tetragonal MnInSn in No. 107 was studied in MACE-MPA-0 (machine-learned potential), where its volume per atom equals 22 Å^3/atom.
NaAgLiSb in P63mc (+1% biaxial strain in the (0001) plane) was studied in PET-OMat-S (machine-learned potential), where its volume per atom equals 23 Å^3/atom.
Within PET-MAD-S 1.6+D3(BJ) (machine-learned potential), rock-salt BaTe (-1.5% equibiaxial strain in (001)) is found to have a volume per atom of 42 Å^3/atom. Experiment gives unstrained BaTe (Fm-3m) a volume of 42.62 Å³/atom (diffraction).
Within DFT (r2SCAN), rhombohedral SrBaNH in No. 160 is found to have a volume per atom of 22 Å^3/atom.